Calculated properties

SnZrSe4, sheet by GGA-PBEsol => enthalpy of formation -0.77 eV/atom
SrZrO2Br2 [P4mm, tetragonal] by PBE+D3(BJ) => effective mass of electrons 0.94 m_0
SrSc2B2O7 [R32, rhombohedral], at the lattice parameters of BaSc2B2O7 by r²SCAN => theoretical band gap 4.77 eV
Zr3Si3N8 [P-6, hexagonal] by r²SCAN => effective mass of electrons 0.48 m_0
CrTiZrN3 [Imm2, orthorhombic], under biaxial strain of +1% in the (001) plane by GGA-PBE => maximum distance from Cr to its first-shell neighbors 2.220 Å, lattice strain perpendicular to the (001) planes -0.719 %
WVSe2Te2, sheet, uniaxial Δa/a0 = +3%, with a the shortest lattice vector by PET-MAD-S 1.6 (machine-learned potential) => energy relative to the unstrained structure 6.004 meV atom⁻¹, 2D uniaxial stress σ (positive in tension) 1.818 N/m
half-Heusler TiPtGe, under biaxial strain of +0.5% in the (111) plane by r²SCAN => V/N 17.6 Å^3/atom
KLaNBr [R3m, rhombohedral] by AM05 => theoretical Eg^dir 2.666 eV
ZrSe2 [P-3m1] by HSE (remark: doubtful: the step to a band edge, which was taken from another method's bands, may not hold here) => theoretical Eg^dir 1.660 eV [lab value: smallest direct gap 1.61 eV]
MgSnZnO3 [P3m1, trigonal] by SevenNet-0 (machine-learned potential) => enthalpy of formation -1.67 eV/atom
MgCuP [Pnma, orthorhombic], [100], [001] shear strain component = +1.5% by PET-MAD-S 1.6 (machine-learned potential) => energy relative to the unstrained structure 0.513 meV atom⁻¹, shearing stress 0.771 GPa
ordered ScIn0.5Ga0.5O3 [R3, rhombohedral], +2.4% uniaxial strain parallel to [11-20] by GGA-PBEsol => energy relative to the unstrained structure 4.256 meV atom⁻¹, tension-positive uniaxial stress 5.230 GPa
TaMoPt4Si6 [Pm, monoclinic] by GGA-PBE => average DOS within approximately ±0.4 eV of the Fermi level 0.230 states/eV per atom
TiSiO4 [Cmmm], +0.8% biaxial strain in the (001) plane by GGA-PBEsol => theoretical Eg^dir 0.916 eV
ordered Hf0.25Zr0.5Ti0.25N [Pmm2, orthorhombic] by SevenNet-l3i5 (machine-learned potential) => enthalpy of formation -1.72 eV/atom
CsCl-type GdCd [Pm-3m, cubic], at the lattice parameters of CaCd by GGA-PBE (remark: doubtful) => average DOS within approximately ±0.2 eV of the Fermi level 1.163 states/eV per atom, spin polarization around the Fermi energy 4.18 %